Calculated properties

GGA-PBE predicts that Mn3IrGe (P212121) has a volume of 14 Å³ per atom.
In the lab, GeO2 (P42/mnm) shows a volume of 9.21 Å³/atom (diffraction). SevenNet-0 (machine-learned potential) gives rutile GeO2 a volume of 10 Å³ per atom.
As measured, Si (Fd-3m) has a volume of 20.02 Å³/atom (diffraction). r2SCAN meta-GGA predicts that open-framework Si (Si24) (Cmcm) has a volume of 22 Å³ per atom.
PET-OMAD-S (machine-learned potential) predicts that CdHgAsCl (P3m1) (at 0.5 GPa) has a volume of 29 Å³ per atom.